Calculated properties

Calculations on PbAlGeH (P3m1, No. 156) with PET-OMAD-S (machine-learned potential) (remark: without LO-TO splitting) yield a highest Γ-point phonon frequency of 1328 cm^-1.
Calculations on defect chalcopyrite CdGa$_{2}$Te$_{4}$ (I$\bar{4}$, No. 82) with PBEsol (remark: without LO-TO splitting) yield a highest Γ-point phonon frequency of 215 cm^-1. Experimentally, it has a highest zone-centre phonon of 234 cm⁻¹ (Raman scattering).
With LDA, we obtain for PtCuAl (Imm2, No. 44) (remark: without LO-TO splitting) a highest Γ-point phonon frequency of 291 cm^-1.
With PBEsol, we obtain for ZrSiC$_{2}$ (P3m1, No. 156) (remark: without LO-TO splitting) a highest Γ-point phonon frequency of 766 cm^-1.
Calculations on delafossite CuRhO$_{2}$ (R$\bar{3}$m, No. 166) with PBEsol (remark: without LO-TO splitting) yield a highest Γ-point phonon frequency of 691 cm^-1.
With MACE-MPA-0 (machine-learned potential), we obtain for CoAl$_{5}$ (P2/m, No. 10) (remark: without LO-TO splitting) a highest Γ-point phonon frequency of 334 cm^-1.
Calculations on AlB2-type TiB$_{2}$ with PBEsol (remark: without LO-TO splitting) yield a highest Γ-point phonon frequency of 902 cm^-1.
With PBE+D3(BJ), we obtain for NaPb$_{3}$ (Pm$\bar{3}$m, No. 221) (remark: without LO-TO splitting) a highest Γ-point phonon frequency of 147 cm^-1.
With PBE, we obtain for rock-salt MgS (Fm$\bar{3}$m, No. 225) (remark: without LO-TO splitting) a highest Γ-point phonon frequency of 226 cm^-1. Experimentally, it has a highest zone-centre phonon of 240 cm⁻¹ (infrared spectroscopy).
With LDA, we obtain for PdS (P6$_{3}$/mmc, No. 194) (remark: without LO-TO splitting) a highest Γ-point phonon frequency of 227 cm^-1. In experiments on PdS (tetragonal PdS, P42/m), the highest zone-centre phonon is 400.1 cm⁻¹ (ceramic, 10 K, Raman scattering).
Calculations on L1₂-ordered Pt$_{3}$Ag with PBE (remark: without LO-TO splitting) yield a highest Γ-point phonon frequency of 195 cm^-1.
With LDA, we obtain for BaH$_{2}$ (Fm$\bar{3}$m, No. 225) (remark: without LO-TO splitting) a highest Γ-point phonon frequency of 781 cm^-1.
With LDA, we obtain for Al$_{3}$NP$_{2}$ (P3m1, No. 156) (remark: without LO-TO splitting) a highest Γ-point phonon frequency of 682 cm^-1.
Calculations on AgCu$_{2}$In (P$\bar{6}$m2, No. 187) with PET-OMat-S (machine-learned potential) (remark: without LO-TO splitting) yield a highest Γ-point phonon frequency of 246 cm^-1.
Calculations on TaNb$_{2}$ (I4/mmm, No. 139) with PBE (remark: without LO-TO splitting) yield a highest Γ-point phonon frequency of 191 cm^-1.
With PBEsol, we obtain for LaCo2B2 (I4/mmm) (remark: without LO-TO splitting) a highest Γ-point phonon frequency of 614 cm^-1.